1. Mg4Li3Ge (R-3m): PET-MAD-S 1.6 (machine-learned potential) (remark: without LO-TO splitting) ω_max(Γ) 368 1/cm
2. trigonal Hg₃Zn₅S₆Te₂ (P3m1): Stillinger-Weber (force field) (remark: without LO-TO splitting) ω_max(Γ) 439 1/cm
3. monoclinic ZrGe₂Si₃N₈ (Cc): r2SCAN meta-GGA (remark: without LO-TO splitting) ω_max(Γ) 1024 1/cm
4. hexagonal YHf₃N₄ (P6₃/mmc): HSE06 hybrid DFT (remark: without LO-TO splitting) ω_max(Γ) 541 1/cm
5. rhombohedral RbYBiH (R3m): PET-OMAD-S (machine-learned potential) (remark: without LO-TO splitting) ω_max(Γ) 1171 1/cm
6. monoclinic Sr₃CaNi₄O₈ (Pm): rigid-ion Morse (force field) (remark: without LO-TO splitting) ω_max(Γ) 666 1/cm
7. rhombohedral Be₂Zn₂STe₃ (R3m): GAM (remark: without LO-TO splitting) ω_max(Γ) 539 1/cm
8. rhombohedral HgZn₃STe₃ (R3m): PET-MAD-S 1.6 (machine-learned potential) (remark: without LO-TO splitting) ω_max(Γ) 295 1/cm
9. tetragonal W₄Ru₅Al (P4/mmm): PET-OMat-S (machine-learned potential) (remark: without LO-TO splitting) ω_max(Γ) 336 1/cm
10. tetragonal AgIn₃As₂Te₂ (P4̄m2): PET-OMat-S (machine-learned potential) (remark: without LO-TO splitting) ω_max(Γ) 198 1/cm
11. wurtzite Si₀.₅Ge₀.₅ (P6₃mc): GGA-PBEsol (remark: without LO-TO splitting) ω_max(Γ) 404 1/cm [measured: Si0.5Ge0.5 (diamond-type random alloy, Fd-3m): highest zone-centre phonon = 490 cm⁻¹ (film, 300 K, Raman scattering)]
12. trigonal Mo₅RhPt₂ (P3m1): MACE-MPA-0 (machine-learned potential) (remark: without LO-TO splitting) ω_max(Γ) 194 1/cm
13. triclinic C₁₃H₁₂N₂O₂ (P1̄), at 2 GPa: HSE06+D3(BJ) (remark: without LO-TO splitting) ω_max(Γ) 3264 1/cm
14. rhombohedral CaAu₄P₂ (R3̄m): PET-MAD-S 1.6 (machine-learned potential) (remark: without LO-TO splitting) ω_max(Γ) 224 1/cm
15. Mg3Ag2P2Te (P4/mmm): SevenNet-l3i5 (machine-learned potential) (remark: without LO-TO splitting) ω_max(Γ) 265 1/cm
16. monoclinic Ba₂Zn₂Pb (C2/c): GGA-PBEsol (remark: without LO-TO splitting) ω_max(Γ) 148 1/cm
17. Cr4BC (I422): MACE-MPA-0 (machine-learned potential) (remark: without LO-TO splitting) ω_max(Γ) 633 1/cm
18. triclinic C₉H₅N (P1̄), at 1 GPa: rVV10 (remark: without LO-TO splitting) ω_max(Γ) 3136 1/cm
19. orthorhombic ScTe₂ (Immm): SevenNet-l3i5 (machine-learned potential) (remark: without LO-TO splitting) ω_max(Γ) 221 1/cm
20. orthorhombic C₃H₂₀N₄O₁₀ (Fmm2): r2SCAN+D3(BJ) (remark: without LO-TO splitting) ω_max(Γ) 3554 1/cm
21. hexagonal YNiIn (P6₃/mmc): PET-OMat-S (machine-learned potential) (remark: without LO-TO splitting) ω_max(Γ) 189 1/cm
22. Co6VSi4 (P-6m2): PET-OMat-S (machine-learned potential) (remark: without LO-TO splitting) ω_max(Γ) 466 1/cm
23. cubic CsKMoBr₆ (F4̄3m): PET-OMat-S (machine-learned potential) (remark: without LO-TO splitting) ω_max(Γ) 223 1/cm
24. orthorhombic Ti₄CdAg (Pmmn): GGA-PBEsol (remark: without LO-TO splitting) ω_max(Γ) 280 1/cm